Simulation summary

We ran PBEsol on Mn3N2Sc8Sn [Amm2, orthorhombic] (lattice parameters set to Sc8SnGe3N2 values) and found that its electronic density of states near the Fermi level (within about 0.4 eV) is 1.039 states/eV per atom, its degree of spin polarisation around E_F is -30.22 % and its maximum atom-resolved spin moment is 3.427 Bohr magnetons. When Ca2Cu6P5 [I4/mmm, tetragonal] ((001) in-plane biaxial strain of -2.4%, no out-of-plane cell relaxation) is calculated with LDA, the electronic density of states near the Fermi level (within about 0.4 eV) is 0.202 states/eV per atom. We ran LDA on TaWS5 [C2/c] (at 3 GPa) and found that its electronic density of states near the Fermi level (within about 0.4 eV) is 0.537 states/eV per atom. We ran LDA on ordered Ir2Si0.5Ge0.5 [Pmn21, orthorhombic] (shear strain of +5.4% between the [100] and [001] directions) and found that its electronic density of states near the Fermi level (within about 0.4 eV) is 0.534 states/eV per atom. When Ga2NSb [P3m1, trigonal] is calculated with mTASK, the electronic density of states near the Fermi level (within about 0.4 eV) is 0.247 states/eV per atom. We ran r2SCAN on Se5TaW [C2/c, monoclinic] and found that its electronic density of states near the Fermi level (within about 0.4 eV) is 0.581 states/eV per atom. We ran r²SCAN-L on Cu3In4Ni5 [P3m1, trigonal] (lattice parameters set to Ni5Ag3In4 values) and found that its electronic density of states near the Fermi level (within about 0.4 eV) is 0.673 states/eV per atom. When Nb2Mo2S7Se [P3m1] is calculated with GFN1-xTB (tight binding) (remark: doubtful: it relaxed to a cell whose proportions differ from the given one's by over 8%), the electronic density of states near the Fermi level (within about 0.4 eV) is 0.500 states/eV per atom. When S6Se4Sn3W2 [P3m1, trigonal] is calculated with TM, the electronic density of states near the Fermi level (within about 0.4 eV) is 0.243 states/eV per atom. We ran mBEEF on PbRe3 [P4mm, tetragonal] and found that its electronic density of states near the Fermi level (within about 0.4 eV) is 0.762 states/eV per atom. We ran r2SCAN on Sc2CrNi9 [P4/mmm] (on the lattice of Sc2CrPt9) and found that its electronic density of states near the Fermi level (within about 0.4 eV) is 1.081 states/eV per atom, its degree of spin polarisation around E_F is -20.79 % and its maximum atom-resolved spin moment is 3.481 Bohr magnetons. We ran optPBE-vdW on Au2BiSn [Pmmn, orthorhombic] (remark: doubtful) and found that its electronic density of states near the Fermi level (within about 0.4 eV) is 0.386 states/eV per atom. We ran rev-vdW-DF2 on C5Ge3Si6 [R3m, rhombohedral] and found that its electronic density of states near the Fermi level (within about 0.4 eV) is 0.269 states/eV per atom. We ran v2-sregTM on Ru6Ti5 [Immm, orthorhombic] ((100) plane strained biaxially by +2%) and found that its electronic density of states near the Fermi level (within about 0.4 eV) is 0.706 states/eV per atom. We ran r2SCAN on CoCu8Ti7 [Pmm2, orthorhombic] and found that its electronic density of states near the Fermi level (within about 0.4 eV) is 0.621 states/eV per atom. We ran PBEsol on Au2CaLa3Si2 [P1, triclinic] and found that its electronic density of states near the Fermi level (within about 0.4 eV) is 0.804 states/eV per atom. We ran PBEsol on spinel Cr2CuTe4 (two-up, two-down spin sequence) and found that its electronic density of states near the Fermi level (within about 0.4 eV) is 0.419 states/eV per atom, its maximum atom-resolved spin moment is 2.757 Bohr magnetons and its magnetic energy difference ΔE vs. the FM-start calculation is 89.05 meV per Cr atom. When Cr2CuTe4 (spinel, Fd-3m) is measured, the ordered moment is 3.1118 μB (for Cr, 4.2 K, B site). We ran r²SCAN+SOC on GaN2Ti3 [P63/mmc, hexagonal] (under 5 GPa) and found that its electronic density of states near the Fermi level (within about 0.4 eV) is 0.457 states/eV per atom. We ran optB86b-vdW on ordered Zr0.2Ti0.8Se2 [P-3m1, trigonal] (under 3 GPa) and found that its electronic density of states near the Fermi level (within about 0.4 eV) is 0.372 states/eV per atom. We ran r2SCAN on hcp cobalt [P63/mmc, hexagonal] (moments aligned in the same direction) and found that its electronic density of states near the Fermi level (within about 0.4 eV) is 0.842 states/eV per atom, its degree of spin polarisation around E_F is -70.18 % and its maximum atom-resolved spin moment is 1.924 Bohr magnetons. Experimentally, Co (P63/mmc) has an ordered moment of 1.71 μB (powder, for Co). When Cu3W [Pmmn, orthorhombic] (lattice parameters set to TiCu3 values) is calculated with r2SCAN, the electronic density of states near the Fermi level (within about 0.4 eV) is 0.714 states/eV per atom. When CoNiSi2 [Pmn21, orthorhombic] (shear strain of +5.4% between the [010] and [001] directions) is calculated with AM05, the electronic density of states near the Fermi level (within about 0.4 eV) is 0.429 states/eV per atom. When La4Zn3 [R-3, rhombohedral] is calculated with SOGGA, the electronic density of states near the Fermi level (within about 0.4 eV) is 1.081 states/eV per atom. We ran TM on C4Ge3Si5Sn2 [R3m, rhombohedral] (under 1.5 GPa) and found that its electronic density of states near the Fermi level (within about 0.4 eV) is 0.195 states/eV per atom.